DFT results

With r2SCAN meta-GGA, we obtain for K2CoO2 in P21/c a maximum local spin moment of 2.420 μB.
Calculations on Na4Eu2GeAs4 in Cc with PBE+U yield a maximum local spin moment of 6.750 μB.
Calculations on Ba2Sr2Mn3O10 in I4/mmm with PBE+U yield a maximum local spin moment of 3.380 μB.
Measurements on unstrained La2Mn2O3Se2 (tetragonal layered, I4/mmm) find an ordered moment of 4.5 μB (for Mn, neutron powder diffraction). Calculations on La2Mn2O3Se2 in #139 (-1% strain applied along the [100] axis) with DFT-LDA yield a maximum local spin moment of 4.473 μB.
With PBE+U, we obtain for La3NiSnO8 in #63 a maximum local spin moment of 1.500 μB.
Calculations on Mn6PtGe2O9 in #225 with PBE+U yield a maximum local spin moment of 4.560 μB.
Calculations on CaZn3Mn4O12 in Im-3 with r2SCAN meta-GGA yield a maximum local spin moment of 2.880 μB.
With DFT (PBE), we obtain for CrTaO4 in Cmmm (-2% biaxial strain in the (001) plane) a maximum local spin moment of 2.776 μB, a strain energy of 11.41 meV/atom and an average of the two in-plane principal stresses (tension taken as positive) of -8.144 GPa.
Calculations on CsCrP2Se7 in #5 (external pressure of 2 GPa) with DFT (PBE) yield a maximum local spin moment of 2.819 μB.
Calculations on FeZnSSe in #8 with DFT (PBEsol) yield a maximum local spin moment of 3.090 μB.
Calculations on ε-LiV2O5 with HSEsol yield a maximum local spin moment of 0.407 μB.
With PBE+U, we obtain for GdMnGe2O7 in #67 a maximum local spin moment of 6.840 μB.
In experiments on MnO2 (P42/mnm), the ordered moment is 2.34 μB (for Mn). Calculations on rutile manganese dioxide with DFT-LDA (remark: not the ground state) yield a maximum local spin moment of 1.626 μB.
With DFT (PBE), we obtain for V2AuAl4 in #63 a maximum local spin moment of 0.000 μB.
Calculations on CFTS (Cu2FeSnS4) in #42 (+1.12% shear, axes [010] and [100]) with DFT (PBEsol) yield a maximum local spin moment of 2.829 μB, a strain energy of 0.115 meV/atom and a shear stress of 0.170 GPa.
Calculations on CsFeMo2O8 in #164 with r2SCAN meta-GGA yield a maximum local spin moment of 4.180 μB.